Computed values

We ran DFT-PBEsol on rhombohedral zirconium niobium carbide ZrNbC [R3m] and found that its E_form is -0.57 eV atom⁻¹.
We ran DFT (r2SCAN) on monoclinic lithium barium zirconium sulfide Li2Ba2ZrS5 [C2/m] (+1% biaxial strain in the (001) plane) and found that its maximum first-shell Zr–neighbour separation r_max is 2.677 Å and its relative change in the (001) interplanar spacing is -0.929 %.
We ran DFT-PBEsol on monoclinic Ba2Ca4SeS5 [C2/m] (remark: doubtful) and found that its electron effective mass is 0.40 m_0.
When orthorhombic ordered K0.25Rb0.25Li0.5I [Amm2] is calculated with DFT (LDA), the directional harmonic mean hole mass ⟨1/mh*⟩⁻¹ is 0.762 m_0 and the frequency of the highest optical mode at Γ in the computed cell is 348.7 1/cm.
When trigonal gallium aluminum antimonide GaAl2Sb3 [P31m] is calculated with DD-r2SCANH, the computed Eg^dir is 1.241 eV.
When cubic intermetallic MgHfIr2 [Fm-3m] is calculated with DFT (r2SCAN), the Voigt-Reuss-Hill Poisson ratio ν_VRH is 0.273, the isotropic aggregate VP is 4.799 km s⁻¹, the polycrystalline transverse sound velocity is 2.680 km s⁻¹ and the Debye temperature ΘD from the average sound velocity is 353.1 K.
When tetragonal intermetallic Au3AgZn2 [P4/mmm] (on the lattice of Au3AgCu2) is calculated with DFT-PBEsol, the lowest Γ-point phonon frequency excluding acoustic modes (imaginary reported as negative) is 51.25 1/cm.
When MgTi4InN2 [P-6m2] is calculated with DFT (r2SCAN), the phonon contribution to the basal-plane electrical resistivity at 300 K is 57.53 μΩ cm, the 300 K lattice-scattering resistivity along c is 113.8 μΩ cm, the EPC constant λ is 0.413 and the electron mean free path at 300 K is 4.265 nm.
When tetragonal cesium calcium chloride Cs2CaCl4 [I4/mmm] is calculated with DFT (r2SCAN), the frequency of the highest optical mode at Γ in the computed cell is 281.3 1/cm.
When tetragonal intermetallic Fe8Co2InSn [I4/mmm] is calculated with DFT-PBEsol, the c13 is 143.7 GPa, the c33 is 219.3 GPa, the c44 is 107.3 GPa, the highest spin moment of any atom is 2.594 μ_B, the Voigt-Reuss-Hill Poisson ratio ν_VRH is 0.302 and the isotropic aggregate VP is 5.448 km s⁻¹.
We ran N12 on Ti2MoPd [P4/mmm] and found that its mean atomic volume is 15.4 Å³ per atom.
We ran r2SCAN+rVV10 on tetragonal yttrium nickel silicide YNiSi [P4/nmm] and found that its mean density of states in a window of roughly ±0.2 eV centred on EF is 0.817 states/eV per atom.
When MnCuGa [P63/mmc] (+2.4% biaxial strain in the (11-20) plane, other dimensions held) is calculated with HSEsol, the computed energy band gap is 0.00 eV.
When Y2ScIn2 [Immm] is calculated with HSEsol, the computed energy band gap is 0.00 eV.
We ran DFT-PBEsol on hexagonal sodium scandium cadmium hydride NaScCdH6 [P-6] and found that its electron effective mass is 0.49 m_0.
We ran MACE-MPA-0 (machine-learned potential) on cubic gold cobalt phosphide AuCoP [F-43m] and found that its lowest Γ-point phonon frequency excluding acoustic modes (imaginary reported as negative) is 141.3 1/cm.
When orthorhombic ordered Sn0.4Si0.1Ge0.5 [Imm2] (-1% biaxial strain in the (010) plane) is calculated with DFT (r2SCAN), the maximum first-shell Si–neighbour separation r_max is 2.481 Å and the relative change in the (010) interplanar spacing is 0.637 %.
We ran DFT (r2SCAN) on trigonal ordered Mg0.25Zn0.75Te [P3m1] and found that its lowest Γ-point phonon frequency excluding acoustic modes (imaginary reported as negative) is 31.79 1/cm, its Tr(κL)/3 at 300 K is 11.01 W/(m K), its κL (⊥ c, 300 K) is 11.83 W/(m K) and its κl,avg (300 K, no isotope scattering) is 11.40 W/(m K).
We ran MVS on K2AlTlI6 [R3] (on the lattice of K2ScTlI6) and found that its computed Eg^dir is 2.855 eV.
We ran DFT (LDA) on tetragonal Sr2SeH2 [I4/mmm] and found that its electron effective mass is 0.40 m_0.
We ran r2SCAN+SOC on MgZrBi [P4/nmm] and found that its mean atomic volume is 24.4 Å³ per atom.
We ran DFT (LDA) on SiI4 [I-42m] and found that its mean atomic volume is 38.4 Å³ per atom. Experiment gives SiI4 (Pa-3) a volume of 42.98 Å³/atom (diffraction).
When monoclinic ordered LiZnAs0.5P0.5 [Cm] (+2.4% uniaxial strain along [100]) is calculated with hybrid DFT (HSE06), the computed energy band gap is 1.70 eV.
When rhombohedral intermetallic Ti3Mo3Au2 [R32] is calculated with PET-MAD-S 1.6 (machine-learned potential), the isotropic shear modulus μ (Hill approximation) is 76.01 GPa, the E_VRH is 199.6 GPa, the c11 is 291.5 GPa, the c12 is 134.7 GPa, the c13 is 125.0 GPa and the c33 is 251.5 GPa.
We ran DFT (r2SCAN) on tetragonal ordered Mg0.5Cd0.5Se [P-4m2] and found that its frequency of the highest optical mode at Γ in the computed cell is 288.4 1/cm and its enthalpy of mixing ΔH_mix from the F-43m end members MgSe and CdSe is 1.593 meV atom⁻¹.
When monoclinic ordered Ba0.5Sr1.5H3Br [Cm] is calculated with DFT-PBEsol, the E_form is -1.06 eV atom⁻¹.
When tetragonal intermetallic NiAg2In [I4/mmm] (on the lattice of AuAg2In) is calculated with PBEsol+DMFT, the computed energy band gap is 0.00 eV.
When trigonal In2Ga4P3Bi3 [P3m1] is calculated with rev-vdW-DF2, the computed energy band gap is 0.00 eV.
When Hf2WS3Te3 [P3m1] is calculated with r2SCAN+rVV10, the mean atomic volume is 24.5 Å³ per atom.
When rhombohedral gallium vanadium oxide Ga3VO7 [R3m] is calculated with GFN1-xTB (tight binding), the K0 is 106 GPa.
We ran DFT (r2SCAN) on tetragonal intermetallic Hf8Co2MgAg [I4/mmm] (remark: doubtful: two programs disagree under PBEsol) and found that its highest spin moment of any atom is 1.399 μ_B.
When tetragonal CaIr2SiP [I4mm] (on the lattice of CaCo2SiP) is calculated with HISS, the computed energy band gap is 0.00 eV.